| compound | symmetry | functional | remark | result | expt. |
|---|---|---|---|---|---|
| NiTe2O5 | Pnma | r²SCAN+U | - | maximum local moment m_max 1.70 Bohr magnetons; magnetic polarization J 0.00 T; energy by which FM order is favored over the best competing order -4 meV per magnetic atom | - |
| Mn2Si3O8 | P-1 | r²SCAN | - | maximum local moment m_max 4.19 Bohr magnetons; magnetic polarization J 0.00 T; energy by which FM order is favored over the best competing order -68 meV per magnetic atom | - |
| MnO | P42/mnm | r²SCAN+U | - | maximum local moment m_max 3.99 Bohr magnetons; magnetic polarization J 0.00 T; energy by which FM order is favored over the best competing order -126 meV per magnetic atom | MnO (Fm-3m): ordered moment = 4.892 μB (for Mn, bulk) |
| Mn5Al2Si3 | P4/m | r²SCAN | - | maximum local moment m_max 2.91 Bohr magnetons; magnetic polarization J 0.00 T; abs((N_↑ − N_↓)/(N_↑ + N_↓)) at EF 0.00 %; energy by which FM order is favored over the best competing order -41 meV per magnetic atom | - |
| Ru2VO4F2 | Pmn21, no. 31 | r²SCAN+U | - | maximum local moment m_max 1.38 Bohr magnetons; magnetic polarization J 0.00 T; abs((N_↑ − N_↓)/(N_↑ + N_↓)) at EF 0.00 % | - |
| RuSiO5 | P1, no. 1 | r²SCAN+rVV10 | - | maximum local moment m_max 0.24 Bohr magnetons; magnetic polarization J 0.02 T; abs((N_↑ − N_↓)/(N_↑ + N_↓)) at EF 17 % | - |
| NdVAsO | P4/nmm, no. 129 | r²SCAN | 4f moments left out | maximum local moment m_max 1.49 Bohr magnetons; magnetic polarization J 0.00 T; abs((N_↑ − N_↓)/(N_↑ + N_↓)) at EF 0.00 %; energy by which FM order is favored over the best competing order -90 meV per magnetic atom | - |
| NaAg2Fe5S9 | P21, no. 4 | r²SCAN | - | maximum local moment m_max 3.40 Bohr magnetons; magnetic polarization J 0.00 T | - |
| LuVBi2 | C2/m, no. 12 | r²SCAN+rVV10 | - | maximum local moment m_max 2.39 Bohr magnetons; magnetic polarization J 0.00 T; abs((N_↑ − N_↓)/(N_↑ + N_↓)) at EF 0.00 %; energy by which FM order is favored over the best competing order -127 meV per magnetic atom | - |
| Zn2VO(PO4)2 | I4cm, no. 108 | r²SCAN+U | - | maximum local moment m_max 0.72 Bohr magnetons; magnetic polarization J 0.00 T; energy by which FM order is favored over the best competing order -1 meV per magnetic atom | ordered moment = 0.66 μB (for V, 1.5 K, neutron powder diffraction) |
| CuGe2O5 | P1, no. 1 | r²SCAN | - | maximum local moment m_max 0.59 Bohr magnetons; magnetic polarization J 0.00 T; energy by which FM order is favored over the best competing order -42 meV per magnetic atom | - |
| Mo2FeBe2 | P4/mbm, no. 127 | r²SCAN | - | maximum local moment m_max 2.62 Bohr magnetons; magnetic polarization J 0.00 T; abs((N_↑ − N_↓)/(N_↑ + N_↓)) at EF 0.00 %; energy by which FM order is favored over the best competing order -22 meV per magnetic atom | - |
| CuHgO2 | P21/c | r²SCAN | - | maximum local moment m_max 0.60 Bohr magnetons; magnetic polarization J 0.00 T; energy by which FM order is favored over the best competing order -27 meV per magnetic atom | - |
| Cu2SnO5 | P21/c | r²SCAN+rVV10 | the magnetic order is undecided | maximum local moment m_max 0.12 Bohr magnetons; magnetic polarization J 0.05 T; abs((N_↑ − N_↓)/(N_↑ + N_↓)) at EF 8 %; energy by which FM order is favored over the best competing order 2 meV per magnetic atom | - |
| Mn2FeGa7N10 | P-4m2, no. 115 | r²SCAN | the magnetic order is undecided | maximum local moment m_max 3.19 Bohr magnetons; magnetic polarization J 0.16 T; abs((N_↑ − N_↓)/(N_↑ + N_↓)) at EF 100 % | - |
| CoPdZrO6 | P-31m, no. 162 | r²SCAN+U | - | maximum local moment m_max 0.87 Bohr magnetons; magnetic polarization J 0.00 T; energy by which FM order is favored over the best competing order -4 meV per magnetic atom | - |